Computed values

| compound | symmetry | case | functional | remark | result | experiment |
|---|---|---|---|---|---|---|
| Al2ScYO6 | P21/c | at 7.5 gigapascals | PET-OMAD-S+D3(BJ) (machine-learned potential) | - | volume per atom 11 Å³ per atom | - |
| Co6ZrY | R3m | - | PBE | - | length of lattice vector a 4.867 Å; unit cell dimension c 48.78 Å | - |
| ordered MgS0.8Se0.2 | R3m | - | LDA | - | effective mass of electrons 0.23 m_e | - |
| VScSe2Te2 | P-6m2 | - | r2SCAN | doubtful: it includes the strain energy of another functional's geometry | E_f -0.8 eV atom⁻¹ | - |
| CuPt-ordered In0.5Ga0.5As | - | - | PBEsol | - | E_f -0.2 eV atom⁻¹ | - |
| AlGa2InO6 | R3 | - | LDA | - | calculated minimum direct band gap 2.753 eV | - |
| Ta2MnEu3O9 | P-3m1 | - | PBE+U | - | E_f -3.2 eV atom⁻¹ | - |
| ordered Ge0.25Si0.75 | P-4m2 | - | PBE | - | calculated E_gap 0.4 eV | - |
| TiPd2Ir | Fm-3m | - | PBE | - | calculated E_gap 0.0 eV | - |
| NbSeTe | - | two-dimensional crystal | PET-OMat-S (machine-learned potential) | - | E_f -0.6 eV atom⁻¹ | - |
| Mo6CoSe8 | R-3 | - | MACE-MPA-0 (machine-learned potential) | - | min. optical phonon freq. at Γ (imag. as negative) -46.11 cm^-1 | - |
| modified-fluorite RuO2 | - | at 6 gigapascals | MACE-MPA-0 (machine-learned potential) | - | volume per atom 10 Å³ per atom | RuO2 (P42/mnm) at ambient pressure: volume = 10.45 Å³/atom (diffraction) |
| Cd2SeTe | P3m1 | -0.8% biaxial strain in the (0001) plane | PET-OMat-S (machine-learned potential) | - | volume per atom 33 Å³ per atom | - |
| Al2Pt4IrMn | R-3m | - | PET-OMat-S (machine-learned potential) | - | C11 256.2 GPa; C12 213.2 GPa; C13 138.2 GPa; C33 201.9 GPa; C44 17.38 GPa | - |
| VCsBr3 | P63/mmc | +4.5% (10-10) biaxial strain | r2SCAN | not the ground state | magnetic moment 0.6 μB per atom | - |
| Mo3Al | R-3m | - | PBEsol | - | density of states within about 0.2 eV of the Fermi energy 0.833 states/eV per atom; mean Fermi speed 4.230 10⁵ m/s | - |
| zinc-blende GeC | F-43m | - | PBEsol | - | volume per atom 12 Å³ per atom | - |
| Zr2Ni8AgGa | R3m | - | SevenNet-l3i5 (machine-learned potential) | - | isotropic shear modulus μ (Hill approximation) 51.72 GPa; isotropic Young's modulus in the Voigt–Reuss–Hill (VRH) scheme 142.5 GPa; C11 274.0 GPa; C12 160.6 GPa; C13 147.5 GPa; C33 288.1 GPa | - |
| hexagonal GaN | - | +2.4% (11-20) biaxial strain | GW (G0W0 from PBE) | - | calculated minimum direct band gap 2.402 eV | unstrained GaN (P63mc): band gap = 3.5 eV (bulk) |
| BiCaK | P4/nmm | - | PBEsol+D3(BJ) | - | calculated minimum direct band gap 1.288 eV | - |
| brookite TiO2 | Pbca | -4.5% (001) biaxial strain | PET-OMat-S (machine-learned potential) | - | E(ε) − E(0) 44.48 meV atom⁻¹; average in-plane stress (tensile positive) -14.38 GPa | - |
| ordered WS1.5Te0.5 | Imm2 | under uniaxial strain of -0.5% in the [100] direction | rev-vdW-DF2 | - | E(ε) − E(0) 0.324 meV atom⁻¹; applied uniaxial stress (σ > 0 for tension) -1.012 GPa | - |
| HgZnSeTe | Pmm2 | +1.5% (001) biaxial strain | PBE | - | E(ε) − E(0) 1.975 meV atom⁻¹; average in-plane stress (tensile positive) 0.705 GPa | - |
| ordered GaSe0.5S0.5 | - | two-dimensional crystal | PBEsol | doubtful | electron affinity 3.7 eV | - |